Simulation summary

Formula	Space group	Case	observed	Method	Remark	Result
GaS	R-3m	tantalum at the gallium position, 1 in 14	-	r2SCAN+D3(BJ)	-	a 3.607 angstrom; c-axis length 23.15 angstrom; mean dopant–neighbour distance over the 4 closest atoms 2.434 angstrom; change in cell volume per atom 0.699 %
La3PbC	R-3m	-	-	r2SCAN	-	a 7.411 angstrom; c-axis length 9.075 angstrom
Co7Ga3	C2/m	-	-	PBEsol	-	a 11.63 angstrom; length of lattice vector b 4.030 angstrom; c-axis length 4.881 angstrom; crystal density 9.294 g/cm^3; average nearest-neighbor distance 2.387 angstrom; cell angle beta (conventional cell) 103.9 °
Mn2Fe9Co	P-6m2	ruthenium at the iron position (site 1 of 5), 3.7% Ru	-	r2SCAN	not the ground state	a 2.559 angstrom; c-axis length 26.13 angstrom; mean dopant–neighbour distance over the 12 closest atoms 2.614 angstrom; change in cell volume per atom -1.250 %
NbMo3	Fm-3m	manganese at the molybdenum position (next to 8 Mo), 4.17% Mn	-	r2SCAN	-	a 6.345 angstrom; mean dopant–neighbour distance over the 8 closest atoms 2.719 angstrom; change in cell volume per atom -1.074 %
CdZn4Se4Te	I-4m2	-	-	r2SCAN	-	a 4.134 angstrom; c-axis length 29.28 angstrom; crystal density 5.425 g/cm^3; average nearest-neighbor distance 2.504 angstrom; shortest interatomic distance 2.470 angstrom
Be2Ge2P3As	C2	gallium at the beryllium position, 1 in 8	-	r2SCAN	-	a 11.77 angstrom; length of lattice vector b 5.265 angstrom; c-axis length 5.296 angstrom; mean dopant–neighbour distance over the 4 closest atoms 2.352 angstrom; change in cell volume per atom 1.619 %
Ca3CrN3	Cmcm	-	a = 8.503, b = 10.284, c = 5.032 Å (diffraction, on the paper's own axes)	r2SCAN	-	a 8.428 angstrom; length of lattice vector b 10.21 angstrom; c-axis length 5.019 angstrom; crystal density 3.294 g/cm^3; average nearest-neighbor distance 2.040 angstrom; shortest interatomic distance 1.755 angstrom